[r2SCAN+D3(BJ)] anorpiment (As2S3), at 2 GPa: lattice constant a = 5.686 Å, lattice constant b = 8.465 Å, lattice constant c = 9.834 Å, density = 3.634 g/cm³, mean distance to the nearest neighbour = 2.252 Å, shortest distance from As to its first shell of neighbours = 2.245 Å [experimental value: As2S3 (P-1): a = 5.758, b = 8.717, c = 10.268 Å (single crystal, single-crystal X-ray diffraction, on the paper's own axes); As2S3 (orpiment, monoclinic, P21/c) at ambient pressure: density 3.46 g/cm³]
[r²SCAN] orthorhombic TiNbAl6 (space group Cmme, orthorhombic), at 2 GPa: lattice constant a = 5.382 Å, lattice constant b = 8.528 Å, lattice constant c = 10.76 Å, density = 4.069 g/cm³, mean distance to the nearest neighbour = 2.681 Å, shortest distance from Al to its first shell of neighbours = 2.667 Å
[HSE06] Hg3Zn3S4Se2 (space group P3m1): lattice constant a = 4.062 Å, lattice constant c = 20.15 Å, density = 6.252 g/cm³, mean distance to the nearest neighbour = 2.457 Å, shortest distance from Zn to its first shell of neighbours = 2.335 Å, longest distance from Zn to its first shell of neighbours = 2.481 Å
[GGA-PBEsol] keatite (SiO2), -1.5% uniaxial deformation along [001]: lattice constant a = 7.552 Å, lattice constant c = 8.957 Å, density = 2.344 g/cm³, mean distance to the nearest neighbour = 1.615 Å, shortest distance from O to its first shell of neighbours = 1.612 Å, longest distance from O to its first shell of neighbours = 1.621 Å [experimental value: unstrained SiO2 (P43212): a = 7.446, c = 8.584 Å (293 K, diffraction); unstrained SiO2 (hexagonal quartz-like): density 2.65 g/cm³]
[r²SCAN] Zr2N2O (space group C2/m), +3% biaxial strain in the (100) plane: lattice constant a = 13.18 Å, lattice constant b = 3.396 Å, lattice constant c = 8.485 Å, density = 6.029 g/cm³, mean distance to the nearest neighbour = 2.148 Å, shortest distance from O to its first shell of neighbours = 2.184 Å
[GGA-PBEsol] orthorhombic ordered SnS0.2Te0.8 (space group Imm2, orthorhombic): lattice constant a = 4.371 Å, lattice constant b = 30.87 Å, lattice constant c = 4.457 Å, density = 6.274 g/cm³, mean distance to the nearest neighbour = 2.968 Å, shortest distance from S to its first shell of neighbours = 2.772 Å
[GGA-PBEsol] hexagonal UFeGa (space group P-62m, hexagonal): lattice constant a = 6.433 Å, lattice constant c = 3.916 Å, density = 12.91 g/cm³, mean distance to the nearest neighbour = 2.568 Å [experimental value: a = 6.731 Å (Fe2P type)]
[r²SCAN] orthorhombic ordered Ge2.5Si0.5C2 (space group Imm2, orthorhombic): lattice constant a = 3.042 Å, lattice constant b = 3.585 Å, lattice constant c = 25.42 Å, density = 5.263 g/cm³, mean distance to the nearest neighbour = 1.982 Å, shortest distance from Ge to its first shell of neighbours = 1.918 Å
[HSE06] monoclinic MgVF6 (space group C2/m, monoclinic), C2/m-type order, 100% pairs of dissimilar atoms: lattice constant a = 9.193 Å, lattice constant b = 5.443 Å, lattice constant c = 5.290 Å, density = 2.898 g/cm³, mean distance to the nearest neighbour = 1.851 Å
[r²SCAN] orthorhombic IrB (space group Cmcm, orthorhombic), (010) biaxial strain, ε = +3%: lattice constant a = 4.109 Å, lattice constant b = 5.717 Å, lattice constant c = 4.053 Å, density = 14.16 g/cm³, mean distance to the nearest neighbour = 2.091 Å, shortest distance from B to its first shell of neighbours = 2.091 Å
[r²SCAN] cubic Ag3AsO4 (space group P-43n, cubic), at 4 GPa: lattice constant a = 6.061 Å, density = 6.899 g/cm³, mean distance to the nearest neighbour = 1.940 Å, shortest distance from O to its first shell of neighbours = 1.705 Å, longest distance from O to its first shell of neighbours = 1.705 Å, change in volume = -4.016 % [experimental value: Ag3AsO4 (H2_1, P-43n) at ambient pressure: a = 6.132 Å (90 K, diffraction); Ag3AsO4 (P-43n) at ambient pressure: density 6.657 g/cm³ (298 K)]
[HSE06+D3] triclinic C6H10N4O (space group P-1, triclinic): lattice constant a = 7.076 Å, lattice constant b = 8.173 Å, lattice constant c = 8.398 Å, density = 1.223 g/cm³, mean distance to the nearest neighbour = 1.116 Å, shortest distance from N to its first shell of neighbours = 1.012 Å
[r²SCAN] tetragonal Hf3Zr3Ru4Ir2 (space group P4/mmm, tetragonal): lattice constant a = 4.638 Å, lattice constant c = 9.623 Å, density = 12.82 g/cm³, mean distance to the nearest neighbour = 2.815 Å
[r²SCAN] tetragonal MgGa6Al (space group P4/mmm, tetragonal), at 10 GPa (remark: doubtful: the k-mesh, or the interpolation on it, may be too coarse): lattice constant a = 3.878 Å, lattice constant c = 8.223 Å, mean distance to the nearest neighbour = 2.742 Å, shortest distance from Mg to its first shell of neighbours = 2.742 Å, longest distance from Mg to its first shell of neighbours = 2.837 Å
[r²SCAN] orthorhombic ordered InAs0.4Sb0.6 (space group Imm2, orthorhombic): lattice constant a = 4.511 Å, lattice constant b = 22.54 Å, lattice constant c = 6.373 Å, density = 5.582 g/cm³, mean distance to the nearest neighbour = 2.709 Å
[r²SCAN] GaBr2I (space group P63/mmc): lattice constant a = 4.649 Å, lattice constant c = 17.30 Å, density = 3.655 g/cm³, mean distance to the nearest neighbour = 2.824 Å